Within HSE06, BeH2 [I-42d] is found to have a volume of 8.1 Å³/atom. Experiment gives BeH2 (Ibam) a volume of 8.09 Å³/atom (diffraction).